Calculated properties

r2SCAN run on NbPS (space group #71), lattice parameters a < b < c finished: lattice constant a = 3.489 Å, lattice constant b = 4.715 Å, lattice constant c = 11.920 Å; vs measured: a = 3.438, b = 4.725, c = 11.88 Å (diffraction, on the paper's own axes)
r2SCAN+rVV10 run on bulk cubic perovskite SrVO3, equilibrium lattice at zero stress (remark: not checked against measurements) finished: lattice constant a = 3.820 Å
LDA run on wurtzite AlN with Sc on 25% of the cation sites, (0001) film at -3% biaxial strain, one quasi-random Al36Sc12N48 cell (remark: not checked against measurements) finished: lattice constant a = 3.107 Å, lattice constant c = 5.098 Å
PBEsol run on CaF2-type CoSi2 finished: lattice constant a = 5.312 Å; vs measured: a = 5.356 Å (CaF2 structure, 298 K)
r2SCAN+rVV10 run on layered hexagonal (held flat) GaN with La on 8.33% of the cation sites, clamped to the wurtzite phase's (0001) plane at +1% biaxial strain, one quasi-random Ga44La4N48 cell (remark: not checked against measurements) finished: lattice constant a = 3.281 Å, lattice constant c = 5.157 Å
PBEsol run on NaCl-type AlN with O substituting 6.25% of the anions, charge-balanced by vacancies on 2.08% of the cation sites, fully relaxed Al47N45O3 supercell (remark: not checked against measurements) finished: lattice constant a = 4.042 Å
RPBE run on intermetallic Li2MgIn (space group #225) finished: lattice constant a = 6.8187 Å
r2SCAN run on S phase (MgCuAl2), axes a < c < b finished: lattice constant a = 3.980 Å, lattice constant b = 9.226 Å, lattice constant c = 7.068 Å; vs measured: a = 4.012, b = 9.265, c = 7.124 Å (diffraction, on the paper's own axes)
PBEsol run on rutile TiO2, (110) film strained 50% of the way to the lattice of IrO2, space group Cmm2, the ideal rutile cell's axes a ≤ b (remark: not checked against measurements) finished: lattice constant a = 4.543 Å, lattice constant b = 4.543 Å, lattice constant c = 3.047 Å, volume per formula unit = 31.44 Å³, largest deviation of a cell angle from 90° = 0.3 degrees
r2SCAN run on L21 InTiCu2 finished: lattice constant a = 6.199 Å; vs measured: a = 6.228 Å (X-ray diffraction)
LDA run on Y-doped rocksalt Al0.67Sc0.33N with 8.33% of the cation sites substituted, fully relaxed, single Al28Sc16Y4N48 SQS (remark: not checked against measurements) finished: lattice constant a = 4.259 Å
r2SCAN+rVV10 run on AlN (wurtzite), Mg content 25% and Ta content 12.5% of cation sites, (0001) epitaxial film, -3% biaxial strain, alloy modeled by one Al30Mg12Ta6N48 SQS (remark: not checked against measurements) finished: lattice constant a = 3.121 Å, lattice constant c = 5.181 Å
r2SCAN+rVV10 run on wurtzite GaN with Sb on 4.17% of the cation sites, stress-free, one quasi-random Ga46Sb2N48 cell (remark: not checked against measurements) finished: lattice constant a = 3.193 Å, lattice constant c = 5.221 Å
PBEsol run on zinc-blende Al0.67Sc0.33N doped with 18.8% Zn on the cation sublattice and compensated by 6.25% vacancies on the N sublattice, fully relaxed, single Al23Sc16Zn9N45 SQS (remark: not checked against measurements) finished: lattice constant a = 4.596 Å
PBEsol run on delta-Ni2Si finished: lattice constant a = 4.9138 Å, lattice constant b = 3.6998 Å, lattice constant c = 7.0074 Å; vs measured: a = 4.99, b = 3.72, c = 7.06 Å (diffraction, on the paper's own axes)
PBEsol run on CaF2-type Al2Pt finished: lattice constant a = 5.896 Å; vs measured: a = 5.921 Å (CaF2 type)
LDA run on AlN (wurtzite), Zn content 25% and Mo content 8.33% of cation sites, fully relaxed, single Al32Zn12Mo4N48 SQS (remark: not checked against measurements) finished: lattice constant a = 3.145 Å, lattice constant c = 5.036 Å
r2SCAN run on GaN:Y (41.7 cat%), layered hexagonal structure with the layers fixed flat, fully relaxed, single Ga28Y20N48 SQS (remark: not checked against measurements) finished: lattice constant a = 3.623 Å, lattice constant c = 4.833 Å
PBEsol run on GaN in the flat-layer P6_3/mmc-type hexagonal structure (planarity imposed), with Zn on 16.7% and Hf on 16.7% of cation sites, fully relaxed, single Ga32Zn8Hf8N48 SQS (remark: not checked against measurements) finished: lattice constant a = 3.394 Å, lattice constant c = 4.684 Å
r2SCAN run on FeB-type TiSi (space group Pnma), axes b < c < a finished: lattice constant a = 6.506 Å, lattice constant b = 3.631 Å, lattice constant c = 4.989 Å; vs measured: a = 6.55, b = 3.64, c = 4.99 Å (published cell of synthetic TiSi, on the paper's own axes)
r2SCAN run on intermetallic Y3Au2 (space group #127) finished: lattice constant a = 8.121 Å, lattice constant c = 3.833 Å; vs measured: a = 8.059, c = 3.907 Å (293 K, diffraction)
PBEsol run on HfO2:Ca (Pca2₁, 6.25% cation-site substitution, 3.12% of O sites vacant for charge balance), (001) epitaxial film, -2% biaxial strain, alloy modeled by one Hf30Ca2O62 SQS (remark: not checked against measurements) finished: lattice constant a = 5.133 Å, lattice constant b = 4.921 Å, lattice constant c = 5.154 Å
PBEsol run on perovskite cell of 8 CaTiO3 units with 3 of its titanium atoms replaced by hafnium, SG P1, 1 SQS cell, unstressed, pc axes a ≤ b ≤ c (remark: not checked against measurements) finished: lattice constant a = 3.868 Å, lattice constant b = 3.877 Å, lattice constant c = 3.879 Å, volume per formula unit = 58.16 Å³, mean bond angle at the anions that join octahedra = 150.1 degrees, largest deviation of a cell angle from 90° = 1.6 degrees
HSE06 run on Pca2₁ ZrO2 with 12.5% V on cation sites and 6.25% N on anion sites, fully relaxed, single Zr28V4O60N4 SQS (remark: not checked against measurements; the polar phase is strongly distorted; a more distorted form of the stress-free polar phase is lower) finished: lattice constant a = 5.331 Å, lattice constant b = 5.025 Å, lattice constant c = 5.075 Å
r2SCAN run on intermetallic Rb2Hg7 (space group #164) finished: lattice constant a = 7.054 Å, lattice constant c = 6.560 Å; vs measured: a = 6.843, c = 6.577 Å (Rietveld refinement of powder diffraction data)
PBEsol run on PtIn2 (space group Fm-3m) finished: lattice constant a = 6.373 Å; vs measured: a = 6.36 Å (CaF2 type)
LDA run on ZrO2 (polar orthorhombic, No. 29) doped with In and Ta on 3.12% and 3.12% of the cation sites respectively, fully relaxed, single Zr30InTaO64 SQS (remark: not checked against measurements) finished: lattice constant a = 5.213 Å, lattice constant b = 5.013 Å, lattice constant c = 5.030 Å
PBEsol run on Nd-doped wurtzite AlN with Nd on 16.7% of cation sites, fully relaxed, single Al40Nd8N48 SQS (remark: not checked against measurements) finished: lattice constant a = 3.244 Å, lattice constant c = 5.149 Å
PBEsol run on zinc-blende Al0.67Sc0.33N doped with 12.5% Zn on the cation sublattice and compensated by 4.17% vacancies on the N sublattice, fully relaxed, single Al26Sc16Zn6N46 SQS (remark: not checked against measurements) finished: lattice constant a = 4.562 Å
r2SCAN run on intermetallic Zr2Ni2Sn (space group #127) finished: lattice constant a = 7.078 Å, lattice constant c = 3.409 Å; vs measured: a = 7.066, c = 3.414 Å (diffraction)
r2SCAN run on wurtzite ZnO with Si on 2.08% of the cation sites and compensating vacancies on 2.08% of the cation sites, stress-free, one quasi-random Zn46SiO48 cell (remark: not checked against measurements) finished: lattice constant a = 3.234 Å, lattice constant c = 5.200 Å
r2SCAN+rVV10 run on 180-degree domain wall lying in (010) in ferroelectric Pca21 Zr0.875Ti0.125O2, tetragonal pattern carried through the wall, polar layers unshifted, one random solid-solution snapshot, N = 216 sites finished: lattice constant a (of a single domain) = 5.256 Å, lattice constant b (of a single domain) = 5.019 Å, lattice constant c (of a single domain) = 5.051 Å